{"formula": "PdNiGe2", "sg": "P21/m", "xc": "PET-OMat-S (machine-learned potential)", "bulk modulus K [GPa]": 124}
{"formula": "TaNbP2", "sg": "Imm2", "xc": "PET-MAD-S 1.6 (machine-learned potential)", "bulk modulus K [GPa]": 170}
{"formula": "WCrSi4", "sg": "C2/m", "xc": "SevenNet-l3i5 (machine-learned potential)", "bulk modulus K [GPa]": 209}
{"formula": "Cd4STeSe2", "sg": "Pm", "xc": "LDA", "bulk modulus K [GPa]": 57}
{"formula": "In3AlGaP5", "sg": "Cm", "xc": "PET-MAD-S 1.6 (machine-learned potential)", "bulk modulus K [GPa]": 69}
{"formula": "CoPdNi", "sg": "P3m1", "xc": "GGA-PBEsol", "bulk modulus K [GPa]": 217}
{"formula": "SrCaTi2O6", "sg": "Fm-3m", "xc": "rigid-ion Morse (force field)", "bulk modulus K [GPa]": 173}
{"formula": "Sc2O3", "sg": "R-3c", "experiment": "Sc2O3 (Ia-3): bulk modulus 198 GPa (single crystal, equation of state)", "xc": "GGA-PBE", "bulk modulus K [GPa]": 174}
{"formula": "Fe3Co2Ni", "sg": "P-3m1", "xc": "SevenNet-l3i5 (machine-learned potential)", "bulk modulus K [GPa]": 85}
{"formula": "In2GaAl2As5", "sg": "R3m", "xc": "MACE-MPA-0 (machine-learned potential)", "bulk modulus K [GPa]": 62}
{"formula": "InGaS3", "sg": "R3c", "xc": "PET-MAD-S 1.6 (machine-learned potential)", "bulk modulus K [GPa]": 75}
{"formula": "GeSiP2", "sg": "Cm", "xc": "GGA-PBEsol", "bulk modulus K [GPa]": 98}
{"formula": "TiMoN", "sg": "P3m1", "xc": "PET-OMat-S (machine-learned potential)", "bulk modulus K [GPa]": 224}
{"formula": "Nb3W5", "sg": "Im-3m", "xc": "MACE-MPA-0 (machine-learned potential)", "bulk modulus K [GPa]": 302}
{"formula": "ZnO", "sg": "F-43m", "experiment": "ZnO (wurtzite, P63mc): bulk modulus 139 GPa (low-temperature limit)", "xc": "GGA-PBE", "bulk modulus K [GPa]": 129}
{"formula": "ZrSiC2", "sg": "Cm", "xc": "PET-MAD-S 1.6 (machine-learned potential)", "bulk modulus K [GPa]": 168}